Computed values

Task: estimate the DFT-HSE06 result for monoclinic Ga2S3 in Cc.
Answer: unit-cell edge length a 11.34 Å, lattice constant b 6.498 Å and lattice parameter c 7.075 Å
Experiment gives it a = 11.121, b = 6.409, c = 7.012 Å (powder, synchrotron X-ray diffraction, on the paper's own axes).

Q: What does EAM (force field) give for TaMo in P4mm, No. 99?
A: The atomic volume is 16.7 Å³/atom.

Task: estimate the DFT-HSE06 result for δ-SrSiO3.
Answer: theoretical max. energy gap near E_F 6.187 eV and theoretical highest occupied to lowest unoccupied eigenvalue gap 6.187 eV

Q: What does DFT-r2SCAN give for the (010) surface of AuAg3 in C2/m (4.3 Å film)?
A: The E_surf is 1.08 J/m2.

Q: What does r2SCAN+D3(BJ)-ATM give for the (010) facet of ZrTiTe3 in P21/m, No. 11 (d_slab = 9.5 Å)?
A: The work function φ is 4.55 eV.

Task: estimate the DFT (LDA) result for a neutral calcium vacancy (site 2 of 3) in Ca5As4P4 in C2/m, No. 12 (26-atom supercell) (remark: doubtful: the moment doesn't fit the electron count, so bands are partly filled on this k-mesh).
Answer: total spin magnetic moment of the cell 1.054 Bohr magnetons and largest atomic spin magnetic moment 0.084 Bohr magnetons

Q: What does PBEsol+SOC give for a zirconium-for-bismuth substitution in tetragonal scheelite BiVO4 (substitution level 1/4)?
A: The total spin magnetic moment of the cell is 0.967 Bohr magnetons, the largest atomic spin magnetic moment is 0.675 Bohr magnetons and the largest magnitude of the atomic orbital moment μ_L is 0.011 Bohr magnetons.

Task: estimate the r2SCAN+SOC result for full-Heusler TiNi2Sn.
Answer: electronic density of states near the Fermi level (within about 0.4 eV) 0.614 states/eV per atom

Task: estimate the DFT-PBEsol result for the (11-20) facet of Ba2TlPCl2 in P-6m2, No. 187 (d_slab = 8.9 Å).
Answer: valence band maximum below the vacuum level 2.88 eV

Task: estimate the DFT-PBEsol result for HfCoAs in Pnma.
Answer: ΔH_f -0.89 eV atom⁻¹

Q: What does r2SCAN+rVV10 give for a neutral platinum vacancy in Rb2PtH4 in P42/mnm, No. 136 (56-site supercell, all Δμ = 0 relative to the elemental phases)?
A: The defect formation energy is 2.92 eV.

Q: What does WC give for Li4SSe in P4/mmm, No. 123?
A: The theoretical direct band gap is 2.939 eV.

Task: estimate the HISS result for the (100) facet of Ag4Cu3 in I4mm, No. 107 (d_slab = 7.1 Å).
Answer: theoretical band-gap energy 0.00 eV

Task: estimate the DFT-HSE06 result for Ca2PBr in R-3m, No. 166.
Answer: theoretical band-gap energy 2.28 eV

Q: What does DFT-HSE06 give for TiTa4Mo in P-1?
A: The electronic density of states near the Fermi level (within about 0.4 eV) is 0.856 states/eV per atom.

Task: estimate the DFT-HSE06 result for a beryllium-for-gallium substitution in rhombohedral LaGaO3 in R-3c, No. 167 (substitution level 1/6).
Answer: theoretical max. energy gap near E_F 3.538 eV, theoretical highest occupied to lowest unoccupied eigenvalue gap 1.796 eV, total spin magnetic moment of the cell 1 Bohr magnetons and largest atomic spin magnetic moment 0.429 Bohr magnetons
When undoped LaGaO3 (orthorhombic perovskite, Pnma) is measured, the band gap is 4.4 eV.

Task: estimate the DFT-PBEsol result for Y6FeIn2 in P-62m, No. 189.
Answer: unit-cell edge length a 8.481 Å and lattice parameter c 3.779 Å

Task: estimate the SevenNet-l3i5 (machine-learned potential) result for GaSn2Bi in I-42d, No. 122.
Answer: atomic volume 35.3 Å³/atom

Task: estimate the DFT-PBEsol result for Cd3ZnS3Te in Pm, No. 6.
Answer: Cd–neighbour distance averaged over the 4 closest atoms 2.574 Å

Task: estimate the DFT-r2SCAN result for the (100) facet of Mg4Bi2N in I4/mmm, No. 139 (d_slab = 4.3 Å) (remark: doubtful).
Answer: work function φ 4.32 eV

Q: What does DFT-PBEsol give for a platinum-for-palladium substitution (site 2 of 3) in Ba2Pd4SnSb3 in C222, No. 21 (substitution level 1/12)?
A: The electronic density of states near the Fermi level (within about 0.4 eV) is 0.516 states/eV per atom.

Q: What does DFT-r2SCAN give for the (110) surface of B2 ScAg in Pm-3m (7.2 Å film)?
A: The work function φ is 3.59 eV.

Q: What does DFT-r2SCAN give for an iron-for-cobalt substitution (next to 9 Co and 3 Ni) in Co3Ni2Cu3 in R3m, No. 160 (16.7% Fe doping)?
A: The electronic density of states near the Fermi level (within about 0.4 eV) is 0.748 states/eV per atom, the near-E_F spin polarization is -59.22 %, the total spin magnetic moment of the cell is 14.11 Bohr magnetons and the largest atomic spin magnetic moment is 2.894 Bohr magnetons.

Q: What does HSEsol give for the (100) surface of Pd5Sn in C2/m (4.1 Å film)?
A: The work function φ is 4.50 eV.

Q: What does rev-vdW-DF2 give for a neutral Ta-on-W antisite (8-fold site) in TaW2Mo4 in I4mm (35-atom cell, from the pure elements) (remark: doubtful: it includes the strain energy of another functional's geometry)?
A: The defect formation energy is -0.52 eV.

Task: estimate the DFT-HSE06 result for Se substituting for Te in Cu3NiTe4 in P-43m (1 in 16) (remark: doubtful: the cells may differ in a second way, such as a distortion that only some of them made, so their differences needn't come from the stated change).
Answer: electronic density of states near the Fermi level (within about 0.4 eV) 0.423 states/eV per atom

Task: estimate the PET-OMAD-S (machine-learned potential) result for Ba3Zn4Ge2 in C2/m, No. 12.
Answer: atomic volume 26.8 Å³/atom

Task: estimate the DFT (LDA) result for a neutral Ag vacancy (site 4 of 5) in Au5Ag7 in Pmm2 (36-atom cell).
Answer: electronic density of states near the Fermi level (within about 0.4 eV) 0.276 states/eV per atom

Q: What does DFT-PBEsol give for the (010) facet of FeIr5 in Cm, No. 8 (d_slab = 5.4 Å)?
A: The E_surf is 3.35 J/m2.

Task: estimate the DFT-r2SCAN result for Pt2ZnGa2 in P4/mbm, No. 127.
Answer: ΔH_f -0.52 eV atom⁻¹

Task: estimate the vdW-DF-C09 result for a zinc-for-aluminum substitution in Ti4Al3 in Cmmm, No. 65 (substitution level 1/12) (remark: doubtful: it includes the strain energy of another functional's geometry).
Answer: substitutional energy 0.11 eV

Q: What does DFT-r2SCAN give for the (100) facet of RuAl3 in P42/mnm, No. 136 (d_slab = 9.7 Å)?
A: The work function φ is 4.09 eV.